fluorite-type Al2Cu [Fm-3m], neutral Al vacancy, 24-atom cell by r²SCAN -> electronic DOS in a window of about ±0.4 eV centered on the Fermi energy 0.321 states/eV per atom
B20 PtAl, Ga substituting for Al, with 6.25% gallium by rev-vdW-DF2 (remark: doubtful) -> electronic DOS in a window of about ±0.4 eV centered on the Fermi energy 0.175 states/eV per atom
Pt2TiAl6 [#12], Pb substituting for Al (4-fold site), 1 out of 24 by GGA-PBEsol -> electronic DOS in a window of about ±0.4 eV centered on the Fermi energy 0.617 states/eV per atom
Nb2GaC MAX phase, neutral Ga self-interstitial, 32-atom simulation cell by GGA-PBE -> electronic DOS in a window of about ±0.4 eV centered on the Fermi energy 0.394 states/eV per atom
YB4 [#127], neutral B-site vacancy (site 1 of 3), 40-atom simulation cell by r²SCAN -> electronic DOS in a window of about ±0.4 eV centered on the Fermi energy 0.164 states/eV per atom
NiCoSi4 [#166] by GGA-PBE -> electronic DOS in a window of about ±0.4 eV centered on the Fermi energy 0.206 states/eV per atom
RuCuAl4 [#97], Ga substituting for Al, 1 out of 16 by GGA-PBEsol -> electronic DOS in a window of about ±0.4 eV centered on the Fermi energy 0.490 states/eV per atom
Zn3PbSn2As6 [#115] by GGA-PBEsol -> electronic DOS in a window of about ±0.4 eV centered on the Fermi energy 0.078 states/eV per atom
MgAl3 [#65] by GGA-PBE (remark: doubtful) -> electronic DOS in a window of about ±0.4 eV centered on the Fermi energy 0.342 states/eV per atom
Ti5AlSiC3 [R3m] by LDA -> electronic DOS in a window of about ±0.4 eV centered on the Fermi energy 0.329 states/eV per atom
Ni [#229] by GGA-PBEsol -> electronic DOS in a window of about ±0.4 eV centered on the Fermi energy 1.985 states/eV per atom, spin polarisation near the Fermi level -49.08 %, c11 169.3 GPa, c12 245.1 GPa, c44 173.4 GPa, maximum local spin moment 0.526 μB [experiment: Ni (Fm-3m): ordered moment = 0.62 μB (for Ni, neutron scattering)]
In2BAs3 [P3m1], neutral In interstitial, under +3% of biaxial strain in the (0001) plane (on the ordered crystal's own axes), 24-atom cell by GGA-PBE -> electronic DOS in a window of about ±0.4 eV centered on the Fermi energy 0.180 states/eV per atom